At the DFT-PBEsol level, HfCu3S4 [I-42m] (remark: without LO-TO splitting) shows a highest optical phonon frequency at Γ of 356 cm⁻¹.
According to DFT (r2SCAN), Ir3Sn2Pb [R32] (remark: without LO-TO splitting) has a highest optical phonon frequency at Γ of 191 cm⁻¹.
At the PET-OMat-S (machine-learned potential) level, GaP [P63/mmc] (at 2 GPa) (remark: without LO-TO splitting) shows a highest optical phonon frequency at Γ of 277 cm⁻¹. As measured, GaP (zinc blende, F-43m) at ambient pressure has a highest zone-centre phonon of 367 cm⁻¹ (Raman spectroscopy).
At the DFT-PBEsol level, scheelite-type YVO₄ [I4₁/a, #88] (-2% biaxial strain in the (100) plane) (remark: without LO-TO splitting) shows a highest optical phonon frequency at Γ of 849 cm⁻¹. Experimentally, unstrained YVO4 (I41/a) has a highest zone-centre phonon of 829.4 cm⁻¹ (Raman scattering).